Simulation summary

Task: estimate the DFT (r2SCAN) result for Ti2Nb2WRu3 [P4mm].
Answer: DOS within ~0.2 eV of E_F 0.489 states/eV per atom

Task: estimate the DFT (PBEsol) result for BaAl2SnO6 [P4/mmm, #123] (at 8 GPa).
Answer: DOS within ~0.2 eV of E_F 0.171 states/eV per atom

Q: What does SG4 give for HfTi2Ga4 [Immm]?
A: The DOS within ~0.2 eV of E_F is 0.457 states/eV per atom.

Task: estimate the DFT (r2SCAN) result for In3Te4 [R-3m, #166] (uniaxial strain ε = -1.5% along [0001]).
Answer: DOS within ~0.2 eV of E_F 0.196 states/eV per atom

Task: estimate the DFT (r2SCAN) result for BaScB2O6 [R-3, #148].
Answer: DOS within ~0.2 eV of E_F 0.491 states/eV per atom

Task: estimate the HLE17 result for Mn2FeInN [P4/mmm].
Answer: DOS within ~0.2 eV of E_F 0.474 states/eV per atom, spin polarisation near the Fermi level -60.56 % and maximum local spin moment 3.297 μB

Q: What does BEEF-vdW give for MoIr5 [Cmmm, #65]?
A: The DOS within ~0.2 eV of E_F is 0.754 states/eV per atom.

Task: estimate the DFT (PBEsol) result for AlB2-type chromium diboride [P6/mmm, #191].
Answer: DOS within ~0.2 eV of E_F 0.863 states/eV per atom, mean magnitude of the group velocity on the Fermi surface 2.631 10⁵ m/s, spin polarisation near the Fermi level 57.91 %, C11 598.5 GPa, C12 180.5 GPa and C44 181.2 GPa
In experiments on it, the C11 is 583.7 GPa (single crystal, 300 K, rectangular parallelepiped resonance), the C12 is 117.3 GPa (single crystal, 300 K, rectangular parallelepiped resonance) and the C44 is 143.1 GPa (single crystal, 300 K, rectangular parallelepiped resonance).